Simulation summary

Compound & Space group & Case & lab value & Theory & Remark & Result \\
\hline
trigonal As₃Ga₆P₂Sb & P3m1 & - & - & DFT-LDA & - & volume 18.3 Å^3/atom \\
tetragonal AsNa₆PSe₈ & P4̄ & -0.75% isotropic strain within the (001) plane & - & GGA-PBE & - & E_strained − E_unstrained 0.435 meV atom⁻¹; mean in-plane stress (negative in compression) -0.267 GPa \\
PbHfO3 & I4/m & +3% biaxial strain in the (001) plane, other dimensions held & - & MACE-MPA-0 (machine-learned potential) & - & E_strained − E_unstrained 7.296 meV atom⁻¹; mean in-plane stress (negative in compression) 1.917 GPa \\
rhombohedral F₁₂K₄MnPt & R3̄m & - & - & HSE06 hybrid DFT & - & magnetization M 0.17 Bohr magnetons per atom \\
trigonal CNTiW & P3 & - & - & WC & - & near-Fermi-level density of states (DOS, window half-width ≈ 0.4 eV) 0.356 states/eV per atom \\
monoclinic Ge₂NbSi₆Ti₂Zr & C2 & - & - & PET-OMat-S (machine-learned potential) & - & min. optical phonon freq. at Γ (imag. as negative) 139.1 cm-1 \\
Y2Fe2AlSb & Amm2 & - & - & SevenNet-l3i5 (machine-learned potential) & - & E_f -0.38 eV atom⁻¹ \\
trigonal C₄Si₃Zr & P3m1 & - & - & GGA-PBEsol & - & directionally averaged hole effective mass (harmonic mean) 2.075 m_e \\
tetragonal IrNi₃Si₈ & P4/mmm & - & - & SevenNet-l3i5 (machine-learned potential) & doubtful: it relaxed to a cell whose proportions differ from the given one's by over 8%; without LO-TO splitting & highest Γ-point phonon frequency 348 cm-1 \\
orthorhombic ClCsO₃ & Pnma & +2.4% isotropic strain within the (001) plane & - & PET-OMat-S (machine-learned potential) & - & E_strained − E_unstrained 1.153 meV atom⁻¹; mean in-plane stress (negative in compression) 0.292 GPa \\
trigonal ordered In₀.₅Al₀.₅N & P3m1 & +4.5% isotropic strain within the (0001) plane & - & PET-OMat-S (machine-learned potential) & - & E_strained − E_unstrained 43.59 meV atom⁻¹; mean in-plane stress (negative in compression) 10.83 GPa \\
tetragonal ordered PbZr₀.₅Ti₀.₅O₃ & P4mm & ε = -3% along [001], all other strain components zero & PbZr0.5Ti0.5O3 (alloy, P4mm): refractive index 2.54 (film, ellipsometry at 633 nm); PbZr0.5Ti0.5O3 (perovskite, P4mm): electronic permittivity 5.64 (film, spectroscopic ellipsometry) & GGA-PBE & - & min. optical phonon freq. at Γ (imag. as negative) 43.15 cm-1; average ε∞ 6.392; isotropically averaged refractive index n(λ → ∞) 2.528; birefringence (ne − no) -0.085 \\
spinel CuIn₅S₈ & - & - & - & GGA-PBE & doubtful: it includes the strain energy of another functional's geometry & E_f -0.53 eV atom⁻¹ \\
trigonal ordered Sn₀.₂₅Si₀.₂₅Ge₀.₅ & P3m1 & +3.6% uniaxial deformation along [11̄00] & - & GFN1-xTB (tight binding) & - & volume 25.8 Å^3/atom \\
rhombohedral Cd₅Sn & R32 & +2% isotropic strain within the (0001) plane & - & revPBE & - & calculated electronic band gap 0.00 eV \\
tetragonal CLYC (Cs₂LiYCl₆) & P4/mmm & P4/mmm ordered phase, 33% dissimilar pairs & Cs2LiYCl6 (Fm-3m): band gap 7.5 eV (estimate from optical spectroscopy) & HSE06 hybrid DFT & - & calculated electronic band gap 3.74 eV \\
monoclinic ordered PtPdGe₀.₅Si₁.₅ & Pm & - & - & PET-OMAD-S (machine-learned potential) & - & E_f -0.65 eV atom⁻¹ \\
trigonal HfN₂W & P3̄m1 & - & - & GGA-PBE & - & volume 11.0 Å^3/atom \\
MnFe3 & C2/m & - & - & RPBE & - & near-Fermi-level density of states (DOS, window half-width ≈ 0.4 eV) 1.083 states/eV per atom; maximum site-projected spin moment 2.033 μ_B \\
ZrTi3Mo4Si8 & C2 & - & - & GGA-PBEsol & - & d_min(Mo–first shell) 2.529 angstrom; d_max from Mo to its first coordination shell 2.980 angstrom \\
orthorhombic N₂OTi₂ & Cmc2₁ & ε = -4.5% along [100], all other strain components zero & - & HSEsol & - & calculated smallest direct gap 3.362 eV \\
trigonal N₃Ti₂Zr & P3̄m1 & +1.5% uniaxial deformation along [0001] & - & rev-vdW-DF2 & - & volume 10.5 Å^3/atom \\
half-Heusler BiNiY & - & - & - & r2SCAN+rVV10 & - & volume 22.1 Å^3/atom \\
2H-NbSe2 & P63/mmc & -0.5% biaxial strain in the (0001) plane & - & optB88-vdW & - & near-Fermi-level density of states (DOS, window half-width ≈ 0.2 eV) 0.907 states/eV per atom \\
Br₆CdSn & - & 2D sheet & - & GGA-PBE & - & ionisation energy 7.20 eV \\
rhombohedral K₄P₂Zn & R3̄m & - & - & GGA-PBEsol & - & electron effective mass 0.27 m_e \\
tetragonal ordered In₀.₅Ga₀.₅N & P4̄m2 & - & - & PET-OMAD-S (machine-learned potential) & - & min. optical phonon freq. at Γ (imag. as negative) 139.9 cm-1 \\
hexagonal BrCu₂N₂Nb & P6̄m2 & +3% isotropic strain within the (101̄0) plane & - & DFT-LDA & - & volume 13.0 Å^3/atom \\
rhombohedral BiH₂S₆Ta & R3 & - & - & DFT-LDA & - & E_f -0.36 eV atom⁻¹ \\
wurtzite SiGe & P63mc & - & - & GFN1-xTB (tight binding) & - & volume 23.2 Å^3/atom \\
trigonal AlGaInP₃ & P3m1 & - & - & PET-OMat-S (machine-learned potential) & - & Voigt–Reuss–Hill shear modulus 39.70 GPa; polycrystalline Young's modulus (Hill) 100.2 GPa; c11 125.2 GPa; c12 46.22 GPa; c13 34.61 GPa; c33 150.4 GPa \\
monoclinic Mo₅N₆Zr & C2/m & - & - & r2SCAN meta-GGA & - & calculated electronic band gap 0.00 eV \\